Calculated properties

DFT-PBEsol gives tetragonal WGeSi (space group I4mm, #107) (ε_biax = -3% in the (001) plane) a near-Fermi-level density of states (DOS, window half-width ≈ 0.2 eV) of 0.208 states/eV per atom, an average band velocity magnitude at EF of 5.102 10⁵ m/s, an energy relative to the unstrained structure of 41.39 meV per atom and a half-trace of the in-plane stress tensor (compression negative) of -16.07 GPa.

DFT (LDA) gives trigonal TaWMo3P5 (space group P3m1, #156) a volume of 14 Å³ per atom.

DFT (LDA) gives orthorhombic Sc2InN3 (space group Immm, #71) (uniaxially strained by -2% along [010]) a harmonic average of the effective mass of holes over crystal directions of 0.483 m0.

DFT (r2SCAN) predicts that Al4PAs3 (space group P-43m) has a calculated minimum vertical band gap of 1.692 eV.

hybrid DFT (HSE06) predicts that hexagonal PbS (space group P63mc, #186) has a calculated minimum vertical band gap of 0.802 eV. Experiment gives PbS (rocksalt, Fm-3m) a smallest direct gap of 0.41 eV (300 K).

TPSS predicts that VO2(R) has a near-Fermi-level density of states (DOS, window half-width ≈ 0.2 eV) of 0.866 states/eV per atom.

PET-MAD-S 1.6 (machine-learned potential) predicts that orthorhombic SbGaPAs (space group Pmm2, #25) has a formation energy of 0.1 eV/atom.

rigid-ion Morse (force field) predicts that orthorhombic TiSiO4 (space group Cmmm, #65) (at a pressure of 5 GPa) has a bulk modulus B of 291 GPa.

DFT-PBE predicts that ErCo4Ge2 (space group P42/mnm) has a formation energy of -0.4 eV/atom.

MEAM (force field) gives orthorhombic MnFe2 (space group Cmme, #67) a volume of 12 Å³ per atom.

r2SCAN+D3(BJ)-ATM predicts that rhombohedral ZnCl2 (space group R-3m, #166) (remark: doubtful) has an electron effective mass m* of 0.38 m0.

PET-MAD-S 1.6 (machine-learned potential) gives In8P7As (space group Cm) a Hill shear modulus of 29.01 GPa, a Young's modulus E in the Hill approximation of 75.51 GPa, a Poisson's ratio from the Hill-averaged bulk and shear moduli of 0.302, an estimated Vickers hardness (empirical correlation) of 4.380 GPa, a longitudinal wave speed cL in a polycrystal of 4.602 km s⁻¹ and a S-wave velocity of the polycrystalline material of 2.453 km s⁻¹.

optB88-vdW predicts that white tin (Sn) has a volume of 30 Å³ per atom. Experiment gives it a volume of 27.06 Å³/atom (298 K, diffraction).

WC predicts that trigonal Ge6O (space group P-31c, #163) (remark: doubtful: it includes the strain energy of another functional's geometry) has a formation energy of 0.0 eV/atom.

r2SCAN+rVV10 predicts that orthorhombic GeTaCSn (space group Pmm2, #25) has a near-Fermi-level density of states (DOS, window half-width ≈ 0.2 eV) of 0.508 states/eV per atom and an average band velocity magnitude at EF of 5.032 10⁵ m/s.

HSE06@PBE predicts that tetragonal LiAgIn2Se4 (space group I-4, #82) has a calculated minimum vertical band gap of 1.688 eV.

DFT-PBE gives monoclinic ordered Hf0.125Ti0.875Si (space group Pm, #6) (ε_biax = -3% in the (001) plane) a near-Fermi-level density of states (DOS, window half-width ≈ 0.4 eV) of 0.401 states/eV per atom.

r2SCAN+SOC predicts that tetragonal Pt2CuAl6 (space group I4/mmm, #139) (ε_biax = -0.75% in the (001) plane) has a volume of 17 Å³ per atom.

DFT (LDA) gives orthorhombic H (space group Cmmm, #65) a volume of 9 Å³ per atom.

DFT-PBE gives rutile GeO2 (space group P42/mnm) (remark: without LO-TO splitting) a highest Γ-point phonon frequency of 786 1/cm. In the lab, GeO2 (P42/mnm) shows a highest zone-centre phonon of 873 cm⁻¹ (rutile-type, 300 K, micro-Raman spectroscopy).

DFT (LDA) predicts that orthorhombic Si2N2O (space group Cmc21, #36) (ε_biax = -1% in the (001) plane) has a distance from nitrogen to the furthest atom in its first coordination sphere of 1.717 Å and an out-of-plane strain normal to (001) of 0.209 %.

HSE06@PBE gives hexagonal Rb2Te (space group P63/mmc, #194) (at the lattice parameters of K2Te) a calculated band-gap energy of 3.0 eV. In the lab, unstrained Rb2Te (phase not stated) shows a band gap of 3.3 eV.

DFT-PBE predicts that HfZrGeSiO8 (space group I-4) (-1.6% biaxial strain in the (001) plane) has a harmonic average of the effective mass of holes over crystal directions of 1.556 m0, an energy relative to the unstrained structure of 7.747 meV per atom and a half-trace of the in-plane stress tensor (compression negative) of -7.564 GPa.

optB86b-vdW predicts that Ru3PtNiSi5 (space group P4mm) (remark: doubtful: it includes the strain energy of another functional's geometry) has a formation energy of -0.4 eV/atom.

DFT (r2SCAN) gives anatase-type ZrO2 ((001) biaxial strain, ε∥ = +2%, ε⊥ = 0) a lowest optical phonon frequency at Γ (imaginary shown as negative) of 135.4 1/cm, a relative permittivity εr (electronic contribution, averaged over directions) of 4.134, a long-wavelength index of refraction (isotropic average) of 2.033 and a birefringence (ne − no) of -0.024. Experiment gives unstrained ZrO2 (baddeleyite, P21/c) a size of the birefringence of 0.07 (greatest minus least index). Experiment gives unstrained ZrO2 (phase not stated) an electronic permittivity of 4.8 (from refractive index squared) and a refractive index of 2.19.

rev-vdW-DF2 predicts that trigonal Sc2Ge2Te5 (space group P-3m1, #164) (ε_biax = +4.5% in the (0001) plane) has a calculated band-gap energy of 0.6 eV.

rev-vdW-DF2 gives trigonal NbWSe2Te2 (space group P3m1, #156) (uniaxially strained by +1.2% along [1-100]) an average transverse strain of -0.256 %.

DFT-PBEsol gives Ga (space group Im-3m) (remark: doubtful) a ΔE (vs. Cmce phase) of 20.77 meV per atom.

DFT (r2SCAN) gives L12 NbRu3 (space group Pm-3m) (-0.8% biaxial strain in the (001) plane) a lowest optical phonon frequency at Γ (imaginary shown as negative) of 137.6 1/cm.

PBE+D3(BJ) predicts that tetragonal InAgF2Cl2 (space group P4mm, #99) (at a pressure of 2 GPa) has a relative volume change of -6.281 %.

DFT-PBEsol predicts that PbSnS2 (space group R-3m) (on the lattice of PbSnSe2) has a lowest optical phonon frequency at Γ (imaginary shown as negative) of -80.19 1/cm.

DFT-PBEsol predicts that monoclinic In6Se7 (space group P21/m, #11) (at a pressure of 1.5 GPa) has a volume of 24 Å³ per atom. When In6Se7 (P21) at ambient pressure is measured, the volume is 25.55 Å³/atom (diffraction).